Calculated properties

rutile-type SiO2 | WC | average volume per atom 7.9 Å^3/atom; vs observed: volume 7.75 Å³/atom (diffraction)
zinc-blende InAs [F-43m], -1% uniaxial strain along [111] | GFN1-xTB (tight binding) | average volume per atom 28.1 Å^3/atom; vs observed: unstrained InAs (F-43m): volume 27.79 Å³/atom (diffraction)
tetragonal NaI3 [I4/mmm, no. 139] | PBE+D3(BJ) | average volume per atom 37.4 Å^3/atom
NaHg3 [Pm-3m] | r2SCAN meta-GGA | average volume per atom 25.0 Å^3/atom